First-principles data

r²SCAN, from the optical spectrum gives CuZnSe$_{2}$ in #160 a plasma frequency of the conduction electrons of 2.58 eV.
r²SCAN's bands fitted to HSE06's (with spin-orbit coupling) predicts that Ge$_{13}$Te$_{10}$S$_{3}$ in #146 (temperature: 300, bands: hse06, carriers: holes, doping: 19) has an E$_{g}$ used (HSE06+SOC) of 0.72 eV.
G0W0@r²SCAN, with spin-orbit coupling where it matters, averaged at 300 K, over all directions gives K$_{8}$Bi$_{3}$Ta$_{5}$O$_{24}$ in #166 a mean effective mass of conduction electrons from one-shot GW of 0.71 m_e.
Meep, on r²SCAN gives Ti3W2ReSi12 in P6422 (remark: a lower bound) a polarization extinction ratio (PER) of the wire grid at 365 nm of 67.6 dB.
r²SCAN predicts that the (11$\bar{2}$1) surface of GaGeP in #156 (remark: may be polar) has an E$_{surf}$ of 1.1 J/m².
r²SCAN predicts that the (10$\bar{3}$) surface of Pt$_{4}$IrSe$_{4}$ in #14 has a vacuum work function of 5.3 eV.
HSE06 gives gallium selenide in #187 a theoretical E$_{g}$ of 1.6 eV. When it is measured, the band gap is 2.0 eV (300 K).
r²SCAN gives Zr$_{5}$Al$_{3}$C in #193 a width of the photon-energy interval showing hyperbolic behaviour of 0.00 eV, a CIELAB chroma of 0.0, a CIELAB lightness of 77, a CIELAB a* of 0.00, a CIE 1976 colour parameter b* of 0.0 and a smallest eigenvalue of the plasma frequency tensor of 2.04 eV.
r²SCAN predicts that the (111) surface of Zr$_{4}$Ni$_{4}$GaGe$_{2}$As in #121 (ISPIN = 1) (remark: may be polar) has an E$_{surf}$ of 2.2 J/m².
Boltzmann equation in r²SCAN+U predicts that LiWOF$_{4}$ in #85 (temperature: 300) has a r2SCAN+U average phonon linewidth-to-frequency ratio at room temperature of 4.5 % and an off-diagonal share of the phonon thermal conductivity at room temperature in an r2SCAN+U BTE calculation of 14.84 %.
PBE0 gives RbTlEr$_{4}$Ta$_{2}$W$_{4}$O$_{24}$ in #5 a mass density of 8.29 g/cc and an energy relative to competing phases of 50 meV per atom.
r²SCAN+U predicts that Co$_{7}$O$_{8}$ in #1 has a shear modulus of elasticity of 30 GPa and a Young's modulus E of 81 GPa.